{"formula": "trigonal GdO3Sc", "sg": "P3m1", "xc": "WC", "maximum site-projected spin moment [μ_B]": 6.886}
{"formula": "defect chalcopyrite Ga2Se4Zn", "sg": "I-4", "case": "[110], [001] shear strain component = +2.25%", "xc": "PET-OMat-S (machine-learned potential)", "E(ε) − E(0) [meV per atom]": 1.273, "shear stress component [GPa]": 0.734}
{"formula": "cubic Os4Sb12Sr", "sg": "Im-3", "xc": "GGA-PBE", "remark": "doubtful", "mean density of states in a window of roughly ±0.4 eV centred on EF [states/eV per atom]": 0.521}
{"formula": "rhombohedral GaLaO3", "xc": "PET-OMAD-S (machine-learned potential)", "frequency of the lowest Γ-point optical mode (negative values denote imaginary frequencies) [cm⁻¹]": 92.82}
{"formula": "orthorhombic Ge2NbSc", "sg": "Pmn21", "case": "(100)-plane biaxial strain: +1.5%", "xc": "MACE-MPA-0 (machine-learned potential)", "E(ε) − E(0) [meV per atom]": 4.891, "mean in-plane stress σ∥ (positive = tensile) [GPa]": 2.856}
{"formula": "hexagonal GeSb4Te7", "sg": "P-3m1", "case": "-2.4% biaxial strain in the (0001) plane", "measured": "GeSb4Te7 (P-3m1): hole mass 0.46 m_e (conductivity mass, strongly degenerate p-type)", "xc": "rVV10", "remark": "doubtful: the gap is so narrow that the bands may be inverted", "mh* (harmonic average over directions) [m₀]": 0.051}
{"formula": "rhombohedral CNZr2", "sg": "R-3m", "case": "in the Zr2NO lattice", "xc": "GGA-PBE", "mean density of states in a window of roughly ±0.2 eV centred on EF [states/eV per atom]": 0.242, "Fermi-surface average of vF [10⁵ m/s]": 8.365}
{"formula": "anti-Ruddlesden-Popper Ca4OP2", "xc": "GGA-PBEsol", "Voigt–Reuss–Hill shear modulus [GPa]": 46.57, "Hill-averaged Young's modulus [GPa]": 113.2, "C11 [GPa]": 148.2, "C12 [GPa]": 21.53, "C13 [GPa]": 31.96}
{"formula": "Cr2Sb3Nb3O14", "sg": "R-3m", "xc": "PBE+U", "maximum site-projected spin moment [μ_B]": 2.970}
{"formula": "cubic perovskite LiO3W", "sg": "Pm-3m", "xc": "LDA", "average volume per atom [Å³/atom]": 11.2}
{"formula": "monoclinic PtS4Zr", "sg": "C2/m", "xc": "LDA", "mh* (harmonic average over directions) [m₀]": 0.561}
{"formula": "rhombohedral SSeZn2", "sg": "R3m", "xc": "PBE0@PBE", "calculated direct band gap [eV]": 3.469}
{"formula": "hexagonal Ni2SSe", "sg": "P-6m2", "case": "at 3 GPa", "xc": "GGA-PBE", "mean density of states in a window of roughly ±0.2 eV centred on EF [states/eV per atom]": 0.609, "Fermi-surface average of vF [10⁵ m/s]": 3.836}
{"formula": "MoO3-II", "sg": "P21/m", "measured": "MoO3 (Pnma): volume 12.69 Å³/atom (diffraction)", "xc": "rev-vdW-DF2", "average volume per atom [Å³/atom]": 12.8}
{"formula": "Ti4Co7Ge3Si3", "sg": "R3m", "case": "-3% biaxial strain in the (0001) plane", "xc": "r²SCAN", "remark": "doubtful", "E(ε) − E(0) [meV per atom]": 32.71}
{"formula": "GaB3N3P", "sg": "P-6m2", "xc": "rSCAN", "calculated band gap [eV]": 0.00}